Simulation summary

Q: What does r2SCAN+rVV10 give for NpTe in Fm-3m, cubic?
A: The atomic volume is 30.8 Å³ per atom.

Q: What does DFT (r2SCAN) give for Ta8CoSi3 in Cmme, orthorhombic?
A: The atomic volume is 15.9 Å³ per atom.

Q: What does DFT (r2SCAN) give for HfTiFe2Sb2 in P-4m2?
A: The atomic volume is 18.6 Å³ per atom.

Task: estimate the r2SCAN+rVV10 result for Te2SeO7 in Pmn2_1, orthorhombic.
Answer: atomic volume 15.1 Å³ per atom

Q: What does DFT (r2SCAN) give for YZr8Al3 in P4/mmm, tetragonal?
A: The atomic volume is 21.6 Å³ per atom.

Q: What does DFT (r2SCAN) give for Zn2SiO5 in Imm2, orthorhombic?
A: The atomic volume is 13.6 Å³ per atom.

Measurements on TeO3 (R-3c) find a volume of 11.35 Å³/atom (diffraction).
Task: estimate the r2SCAN+rVV10 result for TeO3 in Pnnm, orthorhombic.
Answer: atomic volume 11.7 Å³ per atom

Task: estimate the DFT (r2SCAN) result for La2Y2O5(O2) in C2/m.
Answer: atomic volume 14.5 Å³ per atom

Q: What does DFT (r2SCAN) give for CaCdHf2O6 in R-3, rhombohedral?
A: The atomic volume is 13.3 Å³ per atom.

Task: estimate the DFT (r2SCAN) result for Ni3CuBe2Zn in I4mm.
Answer: atomic volume 9.9 Å³ per atom

Q: What does r2SCAN+rVV10 give for Ta4CN in C2/m, monoclinic?
A: The atomic volume is 13.5 Å³ per atom.

Q: What does DFT (r2SCAN) give for KBeAs in P6_3/mmc, hexagonal?
A: The atomic volume is 22.6 Å³ per atom.